At the DFT (PBEsol) level, NbCrGe (P-62m, #189) shows a computed band gap of 0.00 eV.
According to HSE06@PBE, a (010)-oriented Ga2Al2P3As surface (Cm, #8) (3.9 Å film) has a computed band gap of 2.76 eV.
According to DFT-LDA, spinel CuRh2S4 (Fd-3m, #227) has a computed band gap of 0.00 eV. As measured, CuRh2S4 (Fd-3m) has a band gap of 0 eV (a metal, no gap).
At the r2SCAN meta-GGA level, a (11-20)-oriented GaIn3As4 surface (R3m, #160) (10.8 Å film) shows a computed band gap of 0.93 eV. When bulk In0.75Ga0.25As (alloy, F-43m) is measured, the band gap is 0.57 eV (12 K, band-to-band photoluminescence peak).
At the HSE06 hybrid DFT level, In4AlGaP4As2 (C222) shows a computed band gap of 1.55 eV.
At the HSE06@PBE level, a (100)-oriented rutile MgF2 surface (P42/mnm, #136) (11.6 Å film) shows a computed band gap of 8.76 eV. Experimentally, bulk MgF2 (P42/mnm) has a band gap of 12.4 eV (reflectance).
According to HSE06@PBE, a free-standing 2D crystal of BiSb3Se2TeS3 has a computed band gap of 1.16 eV.
At the HSE06 hybrid DFT level, a (110)-oriented rutile HfO2 surface (P42/mnm, #136) (13.8 Å film) shows a computed band gap of 5.36 eV. In experiments on bulk HfO2 (amorphous), the band gap is 5.7 eV (electron energy loss spectroscopy).
At the HSE06 hybrid DFT level, TiS3 (P21/m, #11) shows a computed band gap of 1.10 eV. In experiments on TiS3 (P21/m), the band gap is 1.3 eV.
At the DFT (PBE) level, the (11-20) surface of InGaNAs (R3m) (3.7 Å film) (remark: doubtful: the cell's symmetry or starting geometry may have kept it from a lower structure) shows a computed band gap of 1.23 eV.
At the HSE06@PBE level, Ba2ZnTeO6 (Fm-3m, #225) shows a computed band gap of 2.53 eV. When Ba2ZnTeO6 (12-layer polytype, R-3m) is measured, the band gap is 3.52 eV (powder, UV-visible absorption).
According to DFT (PBE), a (100)-oriented FeB-type HfSi surface (13.7 Å film) has a computed band gap of 0.00 eV.
According to HSE06@PBE, the (11-20) surface of SrGaSiH (P3m1) (8.4 Å film) has a computed band gap of 1.07 eV.
According to DFT (PBEsol), a (010)-oriented monoclinic TiO surface (6.2 Å film) has a computed band gap of 0.00 eV.
According to PBE+D3(BJ), WSTe (R3m) has a computed band gap of 0.53 eV.
At the PBE+D3(BJ) level, a (100)-oriented rutile SnO2 surface (P42/mnm, #136) (4.8 Å film) shows a computed band gap of 1.77 eV. Experimentally, SnO2 (P42/mnm) has a band gap of 3.5 eV (n-type electrode).